Computed values

At the PBE+U level, MnTi₂O₄ spinel shows a lattice constant a of 8.651 Å. Experiment gives it a = 8.6 Å (spinel, powder).

According to PBE, hexagonal HfMn₆Sn₆ (space group P6/mmm) has a net magnetic moment of 1.01 μB/atom.

According to PBEsol, Ba2TiSnO6 (space group Amm2) (+0.8% uniaxial strain along [001]) has a lattice constant a of 8.041 Å, a lattice constant b of 5.788 Å, a lattice constant c of 5.862 Å, a density of 6.540 g/cm³, a mean distance to the nearest neighbour of 2.125 Å and a shortest distance from O to its first shell of neighbours of 1.850 Å.

According to r²SCAN+rVV10, tetragonal Be₃CaO₄ (space group I4̄2m) has a volume of 8.6 Å³/atom.

At the optB88-vdW level, trigonal TiSn₂S₆ (space group P3̄m1) shows a volume of 22.3 Å³/atom.

According to PBEsol, hexagonal AgCdN (space group P6̄m2) has a volume of 17.7 Å³/atom.

At the r²SCAN level, cubic SnSi₃C₄ (space group P4̄3m) shows a calculated band gap of 2.05 eV.

At the optB88-vdW level, orthorhombic boron nitride (BN) (space group Fmm2) ((010) biaxial strain, ε∥ = -3.6%, ε⊥ = 0) shows an energy relative to the unstrained cell of 87.63 meV/atom and a mean in-plane stress, positive in tension of -47.09 GPa.

At the MACE-MPA-0 (machine-learned potential) level, tetragonal LaYAl₂O₆ (space group I4̄2m) (at 1.5 gigapascals) shows a volume of 10.7 Å³/atom.

At the PBEsol level, tetragonal La₂ScAlO₆ (space group I4/m) (lattice fixed to that of Lu₂ScAlO₆) shows a mean electron effective mass of 0.61 m_e.

According to MEAM (force field), wurtzite silicon carbide (wurtzite-type initial configuration) has an energy relative to the P3m1 structure of 4.74 meV/atom.

At the HSE06@PBE level, tetragonal Cs₂FI (space group P4/mbm) shows a calculated smallest direct gap of 4.159 eV.

According to PBEsol, orthorhombic Sr₂HfZrO₆ (space group Amm2) has a formation energy of -3.42 eV/atom.

According to PBEsol, YZrCo4 (space group F-43m) (at 15 GPa) has a density of states within about 0.2 eV of the Fermi level of 0.988 states/eV per atom.

At the PBE level, Pb2P2S7 (space group C2) (remark: doubtful: it relaxed to a cell whose proportions differ from the given one's by over 8%) shows a hole mass (harmonic mean over directions) of 1.032 m_e.

According to LDA, orthorhombic Cr₂SeTe (space group Amm2) (biaxially strained by -0.75% in the (100) plane) has a density of states within about 0.4 eV of the Fermi level of 0.668 states/eV per atom and a largest spin moment on one atom of 3.634 μB.

According to Stillinger-Weber (force field), trigonal Cd₄Zn₂S₃Se₃ (space group P3m1) ((0001) biaxial strain, ε∥ = +1.5%, ε⊥ = 0) has an energy relative to the unstrained cell of 5.352 meV/atom and a mean in-plane stress, positive in tension of 2.283 GPa.

At the rSCAN level, a sheet of AgF2 shows a calculated band gap of 0.00 eV.

At the PBE level, olivine lithium cobalt phosphate (under uniaxial strain of +3% in the [010] direction, other dimensions fixed) shows a mean distance to the nearest neighbour of 1.690 Å, a shortest distance from Co to its first shell of neighbours of 1.988 Å and a longest distance from Co to its first shell of neighbours of 2.337 Å.

At the PBE level, BaCu (space group P63/mmc) (+2.4% biaxial strain in the (11-20) plane) shows a lattice constant a of 4.564 Å, a lattice constant c of 17.05 Å, a density of 4.415 g/cm³, a mean distance to the nearest neighbour of 2.964 Å, a shortest distance from Ba to its first shell of neighbours of 3.334 Å and a longest distance from Ba to its first shell of neighbours of 3.393 Å. Experiment gives unstrained BaCu (P63/mmc) a = 4.499, c = 16.25 Å.

According to PET-OMat-S (machine-learned potential), rhombohedral Cd₂Zn₃S₄Se (space group R3m) (biaxially strained by -1.2% in the (0001) plane) has an energy relative to the unstrained cell of 2.209 meV/atom and a mean in-plane stress, positive in tension of -1.299 GPa.

According to rev-vdW-DF2, moncheite (platinum ditelluride) (biaxially strained by +1% in the (101̄0) plane) has a lowest optical phonon at the zone centre (negative if imaginary) of 101.8 cm⁻¹.

At the PBEsol level, Pt8Bi2Te (space group P4/mmm) (at 3 GPa) shows a change in volume of -1.625 %.

At the LAK level, rutile WO2 (space group P42/mnm) shows a volume of 11.4 Å³/atom. As measured, WO2 (P21/c) has a volume of 11.09 Å³/atom (diffraction).

According to MACE-MPA-0 (machine-learned potential), trigonal Cu₂PbSnS₅ (space group P3m1) (remark: doubtful: it includes the strain energy of another functional's geometry) has a formation energy of -0.15 eV/atom.

At the rVV10 level, hexagonal CdSnO₂ (space group P6̄m2) shows a formation energy of -1.15 eV/atom.

At the r²SCAN level, monoclinic NbVO₅ (space group Cm) shows a mean electron effective mass of 1.56 m_e.

At the LDA level, tetragonal BaAl₂HfO₆ (space group P4/mmm) shows a calculated smallest direct gap of 2.438 eV.

According to PET-OMat-S (machine-learned potential), trigonal Ta₅VC₆ (space group P3̄m1) (under uniaxial strain of +3% in the [112̄0] direction, other dimensions fixed) has an energy relative to the unstrained cell of 15.30 meV/atom and a uniaxial stress, positive in tension of 14.43 GPa.

According to LDA, NiAs-type molybdenum mononitride has a density of states within about 0.2 eV of the Fermi level of 0.465 states/eV per atom and a mean Fermi velocity of 6.979 10⁵ m/s.

At the r²SCAN level, NbMoGe2Si2 (space group F222) (-2.25% uniaxial strain along [100], other dimensions held) shows a density of states within about 0.2 eV of the Fermi level of 0.406 states/eV per atom, an energy relative to the unstrained cell of 9.319 meV/atom and a uniaxial stress, positive in tension of -9.001 GPa.

According to PBEsol0, trigonal SiGe (space group P3m1) (biaxially strained by +0.8% in the (0001) plane) has a calculated smallest direct gap of 1.551 eV.